Computed values

formula, symmetry, case, method, remark, result, observed
MgV4O9, #85, -, r2SCAN+U, -, average volume per atom 11.5 Å3/atom, -
Ba2BiInSe5, #36, -, derived from perturbation theory for the dielectric response (r2SCAN), -, refractive index for light polarised along the slowest principal axis 2.88; average Born effective charge of In 2.77 e, -
thulium aluminum garnet, #230, -, HSE06+D3, -, high-frequency dielectric constant ε∞ 3.28; frequency of the softest optical mode at the Brillouin-zone center 94 cm⁻¹; maximum zone-center phonon frequency with LO-TO splitting 909 cm⁻¹, -
MgBeSi2P4, #82, "temperature: 600, carriers: electrons, doping: 19", DFT (r2SCAN), -, "electron mobility μe at 600 K along the second-highest-mobility axis (AMSET) 150 cm² V⁻¹ s⁻¹; fraction of electron scattering due to polar phonons in the pure crystal at 600 K 88 %; electron POP scattering rate at 600 K (undoped crystal) 29.6 per ps; AMSET carrier mobility at an n-type doping level of 10¹⁹ cm⁻³ and T = 600 K 71 cm² V⁻¹ s⁻¹; electrical conductivity at an electron concentration of 10¹⁹ cm⁻³ and 600 K (AMSET) 114 S/cm; AMSET-calculated best-axis power factor (PF) at 600 K, maximized over electron concentration 29.8 μW/(cm K²)", -
ScInTe3, Cmc21, -, "a calculation of effective masses (r2SCAN on HSE06+D3's structure, without spin-orbit coupling)", or more, electron effective mass in the heaviest direction 50 m_e, -
TaGa3, I4/mmm, -, DFT (r2SCAN), -, energy width of the hyperbolic regime 0.00 eV; chroma 6; L* value 77; a* (redness/greenness) 2; b* (yellowness/blueness) -5; minimum ħω_p over polarizations 2.45 eV, -
Sc6TeO12, #148, -, hybrid DFT (HSE06), -, average volume per atom 11.3 Å3/atom, -
Li2Mg2Si5O13, P-1, -, DFT (r2SCAN), -, "r2SCAN-BTE κl ∥ a at 300 K 2.87 W m-1 K-1; BTE-calculated b-direction phonon thermal conductivity κph at 300 K in r2SCAN 2.72 W m-1 K-1; c-axis κ_lat at 300 K from first-principles Boltzmann transport (r²SCAN) 3.06 W m-1 K-1; Λ at κ_cum/κL = 0.5 (r2SCAN phonon BTE, 300 K) 18.2 nm; mean κ_lat at 300 K with no phonon–isotope scattering (r2SCAN phonon BTE) 3.02 W m-1 K-1; four-phonon scattering fraction for heat-carrying modes at 300 K from the Boltzmann transport equation with r2SCAN 16.0 %", -
Ag5Zn4Al, #123, -, G0W0@r2SCAN, -, "G0W0 quasiparticle lifetime of electrons 2 eV above the Fermi level 21.8 fs; electron IMFP at 2 eV (G0W0) 19.3 nm; electron IMFP at 5 eV (G0W0) 4.9 nm; quasihole lifetime at 2 eV from one-shot GW 14.3 fs; hole λ_inel (2 eV, G₀W₀) 15.3 nm", -
Li4SrPt, #51, -, G0W0@r2SCAN, -, "G0W0 quasiparticle lifetime of electrons 2 eV above the Fermi level 2.84 fs; electron IMFP at 2 eV (G0W0) 1.2 nm; electron IMFP at 5 eV (G0W0) 0.3 nm; quasihole lifetime at 2 eV from one-shot GW 6.3 fs; hole λ_inel (2 eV, G₀W₀) 1.3 nm", -
Pb3SnTe4, #160, -, r2SCAN+rVV10, -, modulus of rigidity 23 GPa; tensile modulus 58 GPa, -
U2Tc, #65, -, DFT (r2SCAN), -, ΔHf 0.03 eV atom⁻¹, -
CuZnGaTe3 (010) surface, #8, -, DFT (r2SCAN), -, ionization potential (IP) 4.95 eV, -
CdZn4Se5, I-4m2, -, HSEsol, -, computed minimum direct energy gap 2.05 eV; computed electronic band gap Eg with SOC included 1.91 eV; crystal density 5.45 g/cc; signed distance to the hull of all other phases (positive above) 8 meV/atom, "Cd0.2Zn0.8Se (alloy, zincblende, F-43m): band gap = 2.37 eV (film, 300 K, spectroscopic ellipsometry)"
CaCd7O8, #187, -, hybrid DFT (HSE06), -, computed electronic band gap Eg with SOC included 1.34 eV; crystal density 6.42 g/cc; signed distance to the hull of all other phases (positive above) 19 meV/atom, -
Zn5TeSe4, P3m1, -, r2SCAN+rVV10, -, ΔHf -0.74 eV atom⁻¹, -
Nd5GaTe4, #87, -, "Meep, on r2SCAN+rVV10", -, wire-grid extinction ratio (ER) at λ = 365 nm 16.3 dB; wire-grid polarizer transmittance at 365 nm 71 %, -
Ca3Ta2O8, #88, -, DFT (r2SCAN), -, r2SCAN high-frequency relative permittivity 3.88, -
NiGeO2, #1, -, r2SCAN+U, -, "mean free path at which the normalized cumulative κph reaches 0.5 at 300 K in r²SCAN+U BTE calculations 21.0 nm; four-phonon contribution to the total scattering rate of heat-carrying phonons at 300 K (BTE, r2SCAN+U) 25.1 %; fraction of bulk lattice thermal conductivity retained at a grain size of 50 nm (300 K, r2SCAN+U) 67.9 %", -
ScHf2Sb, I-4, -, DFT (r2SCAN), -, lowest optical phonon frequency 60 cm⁻¹; highest zone-centre vibrational wavenumber excluding the longitudinal-optical (LO) shift 256 cm⁻¹; frequency of Sc vibrating in phase with its periodic images 215.3 cm⁻¹, -
La2Ga2Si3, C2/m, -, "r2SCAN, quasi-harmonic to first order", -, "r2SCAN-calculated average linear thermal expansivity at T = 300 K 11.61 ×10⁻⁶ K⁻¹; mean linear CTE (300–1000 K, r2SCAN) 12.3 ×10⁻⁶ K⁻¹; r2SCAN Grüneisen parameter γ at 300 K 1.44; (∂P/∂T)_V at 300 K (r2SCAN) 2.45 MPa/K", -
Li2UCl6, P-31m, -, DFT (r2SCAN), -, crystal density 3.63 g/cc; signed distance to the hull of all other phases (positive above) 10 meV/atom; cohesive energy Ec 3.94 eV atom⁻¹, -
Cu2ZnSiTe3S, #1, -, "Meep, on r2SCAN+rVV10 with the gap of HSE06", -, wire-grid extinction ratio (ER) at λ = 365 nm 20.5 dB; wire-grid polarizer transmittance at 365 nm 70 %, -
Sc2BiTe (230) surface, #57, -, DFT (r2SCAN), -, electron work function 3.78 eV, -
KNaLaTaO5, #129, -, DD-RSH-CAM with spin-orbit coupling, -, computed Eg 6.90 eV, -
MgMoN2, P63/mmc, -, r2SCAN+rVV10, -, average volume per atom 9.6 Å3/atom, "volume = 9.68 Å³/atom (298 K, diffraction)"
Ti2VO4, #43, -, "Meep, on r2SCAN+U with the gap of HSE06", -, wire-grid extinction ratio (ER) at λ = 365 nm 9.6 dB; wire-grid polarizer transmittance at 365 nm 73 %, -
Nd3Ni2Sn7, Cmmm, -, DFT (r2SCAN), -, ΔHf -0.61 eV atom⁻¹, -
Ti3PtC2, #194, -, DFT (r2SCAN), -, incompressibility 222 GPa, -
BiInO2, #194, -, DFT (r2SCAN), -, net spin moment 0.00 μB per atom, -
CaYO(BO3), #62, -, DFT (r2SCAN), -, "r2SCAN-BTE κl ∥ a at 300 K 3.86 W m-1 K-1; BTE-calculated b-direction phonon thermal conductivity κph at 300 K in r2SCAN 7.40 W m-1 K-1; c-axis κ_lat at 300 K from first-principles Boltzmann transport (r²SCAN) 4.24 W m-1 K-1; Λ at κ_cum/κL = 0.5 (r2SCAN phonon BTE, 300 K) 19.9 nm; mean κ_lat at 300 K with no phonon–isotope scattering (r2SCAN phonon BTE) 5.28 W m-1 K-1; four-phonon scattering fraction for heat-carrying modes at 300 K from the Boltzmann transport equation with r2SCAN 11.2 %", -
TiV2, #139, -, DFT (r2SCAN), -, max. atomic moment 1.78 μ_B; saturation magnetization 0.00 T; magnitude of the spin polarization at the Fermi level 0.00 %; energy change from FM to the most stable non-FM ordering -99 meV per magnetic atom, -